With DFT-PBEsol, we obtain for indium gallium antimonide (InGa2Sb3) (space group C222) a Debye temperature from elastic wave velocities of 226.5 K.

In the lab, InBi (P4/nmm) shows a Debye temperature of 120 K (single crystal, calorimetric, adiabatic heat-pulse calorimetry). With DFT (r2SCAN), we obtain for intermetallic InBi (space group Pmmn) a Debye temperature from elastic wave velocities of 139.9 K.

In experiments on Fe (Im-3m), the Debye temperature is 467 K (bulk Fe, approximate value). Calculations on fcc Fe (space group Fm-3m) with DFT-PBE (remark: not the ground state) yield a Debye temperature from elastic wave velocities of 596.0 K.

Calculations on lithium antimonide (LiSb) (space group P4/mmm) with DFT (r2SCAN) yield a Debye temperature from elastic wave velocities of 219.8 K.

Calculations on LaLuF6 (space group P2/m) with DFT-PBE yield a Debye temperature from elastic wave velocities of 305.4 K.

Calculations on Al3PAs2 (space group I-4m2) with PBE+D3(BJ) yield a Debye temperature from elastic wave velocities of 424.8 K.

Calculations on Y2ScAlN4 (space group P2/m) with DFT-PBEsol yield a Debye temperature from elastic wave velocities of 680.9 K.

Experiment gives CdS (P63mc) a Debye temperature of 215 K (wurtzite, calorimetric, low-temperature limit). Calculations on hexagonal CdS with DFT-PBE yield a Debye temperature from elastic wave velocities of 219.7 K.

With DFT-PBEsol, we obtain for bismuth scandium fluoride (BiSc2F9) (space group Cmmm) a Debye temperature from elastic wave velocities of 381.6 K.

With DFT-PBE, we obtain for tantalum vanadium carbide (TaVC2) (space group P4/mmm) a Debye temperature from elastic wave velocities of 689.4 K.

Calculations on NbP (space group P63/mmc) with PET-OMAD-S (machine-learned potential) yield a Debye temperature from elastic wave velocities of 526.1 K.

With DFT-PBEsol, we obtain for intermetallic NiMo (space group P4/mmm) a Debye temperature from elastic wave velocities of 452.5 K.

Calculations on In3GaP3Sb (space group Pm) with PET-MAD-S 1.6 (machine-learned potential) yield a Debye temperature from elastic wave velocities of 272.2 K.

With DFT-PBEsol, we obtain for PdCo3 (space group Pm-3m) a Debye temperature from elastic wave velocities of 479.6 K.

With MACE-MPA-0 (machine-learned potential), we obtain for indium gallium nitride (In2GaN3) (space group Cm) a Debye temperature from elastic wave velocities of 419.1 K.

Calculations on Al2Ga4P3As3 (space group Pm) with PET-OMat-S (machine-learned potential) yield a Debye temperature from elastic wave velocities of 383.4 K.

With DFT-PBEsol, we obtain for gamma-CuTi-type AgZr a Debye temperature from elastic wave velocities of 311.0 K.

In experiments on Co (Fm-3m), the Debye temperature is 410 K (cubic). Calculations on Co (space group Fm-3m) with DFT-PBEsol yield a Debye temperature from elastic wave velocities of 533.1 K.

With r2SCAN+rVV10, we obtain for intermetallic Hf2Pd (space group I4/mmm) a Debye temperature from elastic wave velocities of 264.8 K.

With DFT-PBEsol, we obtain for SiSn (space group Pmm2) a Debye temperature from elastic wave velocities of 285.1 K.

Calculations on InGaAlP3 (space group Imm2) with GFN1-xTB (tight binding) yield a Debye temperature from elastic wave velocities of 350.8 K.

Calculations on strontium cadmium oxide (SrCdO2) (space group R-3m) with DFT (LDA) (remark: doubtful) yield a Debye temperature from elastic wave velocities of 363.9 K.

Calculations on W2CSi (space group P-6m2) with DFT-PBEsol yield a Debye temperature from elastic wave velocities of 516.2 K.

With PET-OMat-S+D3(BJ) (machine-learned potential), we obtain for Ga2B3N4P (space group Imm2) a Debye temperature from elastic wave velocities of 916.6 K.

With MACE-MPA-0 (machine-learned potential), we obtain for barium iron niobium oxide (Ba2FeNbO6) (space group Fm-3m) a Debye temperature from elastic wave velocities of 457.6 K.

Calculations on Ga4PAs2Sb (space group Pm) with PET-MAD-S 1.6 (machine-learned potential) yield a Debye temperature from elastic wave velocities of 317.4 K.

Calculations on NiSiN2 (space group P3m1) with MACE-MPA-0 (machine-learned potential) yield a Debye temperature from elastic wave velocities of 518.0 K.

Experimentally, HfO2 (P21/c) has a Debye temperature of 484 K (polycrystal, from elastic constants, from sonic-resonance elastic moduli). Calculations on monoclinic HfO2 (space group P2_1/c) with SevenNet-l3i5+D3(BJ) (machine-learned potential) yield a Debye temperature from elastic wave velocities of 450.0 K.

Calculations on LiGaO2 (space group Pna21) with DFT-PBEsol yield a Debye temperature from elastic wave velocities of 501.4 K.

Calculations on Si3Ge (space group P-4m2) with DFT (r2SCAN) yield a Debye temperature from elastic wave velocities of 547.0 K.

With GFN1-xTB (tight binding), we obtain for Sn2Ge3Si3 (space group Cm) a Debye temperature from elastic wave velocities of 301.3 K.

With r2SCAN+D3(BJ)-ATM, we obtain for scandium aluminum oxide (ScAlO3) (space group R3c) a Debye temperature from elastic wave velocities of 808.3 K.